Computed values

[TPSSh] YTeF (space group No. 194): calculated bandgap = 1.07 eV
[PBEsol] SrCrF4 (space group No. 140), spin-restricted (remark: doubtful: it relaxed to a cell whose proportions differ from the given one's by over 8%): calculated bandgap = 0.00 eV
[r²SCAN0] K2PtCl6-type rubidium hexachlorotellurate: calculated bandgap = 4.23 eV [measured: optical gap 2.38 eV (300 K, diffuse reflectance)]
[PBEsol] NiAu5Ga2Bi2 (space group No. 156): calculated bandgap = 0.00 eV
[HSE06] AuAg (space group No. 11), constrained to the AuIn lattice: calculated bandgap = 0.00 eV
[v2-sregTM] CoPt2Pd2 (space group No. 139): calculated bandgap = 0.00 eV
[HSE06] CdTiP2O8 (space group C2/m): calculated bandgap = 3.87 eV
[HSE06] Sc4C3 (space group I-43d), +1.5% biaxial strain in the (001) plane: calculated bandgap = 1.06 eV